Calculated properties

We ran HSE06+D3 on alpha-As2Te3 (-0.8% isotropic strain within the (100) plane) and found that its lattice constant a is 14.53 Å, its lattice constant b is 3.960 Å, its lattice constant c is 9.861 Å, its density is 6.258 g/cm³, its mean distance to the nearest neighbour is 2.678 Å and its shortest distance from Te to its first shell of neighbours is 2.625 Å. Experimentally, As2Te3 (C2/m) has a = 14.4 Å (300 K, on the paper's own axes). Experimentally, unstrained As2Te3 (C2/m) has a density of 6 g/cm³ (300 K). When W2HfN3 in P2_1/m is calculated with PBEsol, the density is 15.61 g/cm³, the mean distance to the nearest neighbour is 2.123 Å, the lattice constant a is 5.418 Å, the lattice constant b is 2.995 Å, the lattice constant c is 7.721 Å and the β of the conventional cell is 92.94 °. We ran HSE06 on AlTlCs2Cl6 in Fm-3m (fixed Cs2TlRhCl6 cell) and found that its Poisson's ratio (Hill average) is 0.331, its longitudinal speed of sound in a polycrystal is 3.004 km/s, its transverse speed of sound in a polycrystal is 1.509 km/s and its elastic Debye temperature is 160.1 K. We ran PET-OMAD-S (machine-learned potential) on CuAg9 in P4/m and found that its bulk modulus is 118 GPa. We ran MACE-MPA-0 (machine-learned potential) on ordered Ge1.5Si1.5C4 in R3m and found that its lowest optical phonon at the zone centre (negative if imaginary) is 79.42 cm⁻¹. We ran LDA on C3H5As3O8 in Cmc2_1 and found that its volume is 10.7 Å³ per atom. When TiCo7 in P-6m2 is calculated with EAM (force field), the bulk modulus is 171 GPa. When Al3PtY4 in Pmm2 (-4.5% isotropic strain within the (010) plane) is calculated with r2SCAN, the lattice constant a is 3.715 Å, the lattice constant b is 4.571 Å, the lattice constant c is 10.78 Å, the density is 5.728 g/cm³, the mean distance to the nearest neighbour is 2.834 Å and the shortest distance from Al to its first shell of neighbours is 2.741 Å. When NbTi3SiC2 in Cmcm is calculated with vdW-DF3-opt2, the density of states within about 0.4 eV of the Fermi level is 0.426 states/eV per atom. We ran PBEsol on Cu3Ti in Pm-3m (remark: without LO-TO splitting) and found that its highest zone-center phonon is 239 cm⁻¹. When Ru2In3Pb in Pmmm is calculated with HSE06, the density of states within about 0.4 eV of the Fermi level is 0.429 states/eV per atom. We ran PBEsol+SOC on PbNi9Fe2 in P4/mmm and found that its theoretical band gap is 0.00 eV. When C6H8N2 in P2_1/c (at a pressure of 6 GPa) is calculated with DSH, the theoretical smallest direct gap is 5.497 eV. When PbSnV6 in Pm-3 is calculated with LDA, the density of states within about 0.2 eV of the Fermi level is 1.599 states/eV per atom. We ran HSE06@PBE on In4CO4 in Cmc2_1 and found that its theoretical smallest direct gap is 2.249 eV. When Cu3Pt6WMo2 in Cmmm is calculated with HSE06, the density of states within about 0.4 eV of the Fermi level is 0.408 states/eV per atom. We ran PBEsol on La2Pd4As3Sb in P-4m2 and found that its lowest optical phonon at the zone centre (negative if imaginary) is 29.93 cm⁻¹. When C4H10N12O8 in C2/c (at 3 GPa) is calculated with r2SCAN+D3(BJ), the lattice constant a is 25.67 Å, the lattice constant b is 4.365 Å, the lattice constant c is 10.51 Å, the density is 2.003 g/cm³, the mean distance to the nearest neighbour is 1.171 Å and the shortest distance from O to its first shell of neighbours is 0.980 Å. When HgRhSi2 in P4/nmm is calculated with r2SCAN, the density is 9.083 g/cm³, the mean distance to the nearest neighbour is 2.525 Å, the lattice constant a is 3.677 Å, the lattice constant c is 9.728 Å and the mean distance from the Hg site to its 13 nearest neighbours is 3.038 Å. We ran r2SCAN on Ga2In4P3As3 in P3m1 and found that its electron effective mass is 0.05 electron masses. When zircon-type ScPO4 in I4_1/amd (+2.4% uniaxial deformation along [100], cell otherwise fixed) is calculated with r2SCAN, the mean distance to the nearest neighbour is 1.643 Å, the shortest distance from Sc to its first shell of neighbours is 2.165 Å and the longest distance from Sc to its first shell of neighbours is 2.269 Å. We ran r2SCAN-L on Cu2Pt3Mo in P4/mmm (-0.5% isotropic strain within the (001) plane) and found that its density of states within about 0.2 eV of the Fermi level is 0.606 states/eV per atom, its energy relative to the unstrained cell is 0.622 meV/atom and its mean in-plane stress, positive in tension is -1.267 GPa. When AgCu2S2O10 in C2/m (at 2.5 GPa) is calculated with PBEsol (remark: doubtful: a label or description may not fit the structure that was computed), the volume is 11.4 Å³ per atom. When ordered In0.5Al0.5S in R-3m is calculated with r2SCAN, the formation energy is -0.87 eV per atom. When ZnW8 in I4/mmm is calculated with PET-OMat-S (machine-learned potential), the shear modulus (Hill average) is 93.63 GPa, the Young's modulus (Hill average) is 250.4 GPa, the elastic constant C11 is 340.4 GPa, the elastic constant C12 is 217.1 GPa, the elastic constant C13 is 194.9 GPa and the elastic constant C33 is 414.0 GPa. When Cu2AgAlNi12 in P-1 (-1.5% isotropic strain within the (010) plane) is calculated with PBEsol, the density of states within about 0.4 eV of the Fermi level is 1.281 states/eV per atom, the spin polarisation near the Fermi level is -41.12 %, the largest spin moment on one atom is 0.478 μB, the energy relative to the unstrained cell is 4.280 meV/atom and the mean in-plane stress, positive in tension is -4.323 GPa. When NiS2 in P63mc (-2.4% uniaxial strain along [11-20]) is calculated with HSE06+D3(BJ), the theoretical band gap is 0.00 eV. When unstrained NiS2 (cubic pyrite, Pa-3) is measured, the band gap is 0.3 eV (300 K, optical studies). When MnAl in Pm-3m (+0.5% biaxial strain in the (110) plane) is calculated with r2SCAN-L, the magnetic moment is 0.96 μB per atom. When Pd2Fe in Pnma is calculated with PBEsol, the lattice constant a is 5.359 Å, the lattice constant b is 3.847 Å, the lattice constant c is 8.003 Å, the density is 10.82 g/cm³ and the mean distance to the nearest neighbour is 2.625 Å. We ran mBJ on AuTePSe in R3m (remark: doubtful: the gap is so narrow that the bands may be crossed or inverted) and found that its theoretical band gap is 0.07 eV. When W2TaC2 in R-3m is calculated with r2SCAN+rVV10, the density of states within about 0.2 eV of the Fermi level is 0.358 states/eV per atom. When Fe6MnGe6 in P6/mmm (uniaxial strain ε = +1% along [11-20]) is calculated with SevenNet-l3i5 (machine-learned potential), the energy relative to the unstrained cell is 0.644 meV/atom and the uniaxial stress, positive in tension is 1.505 GPa.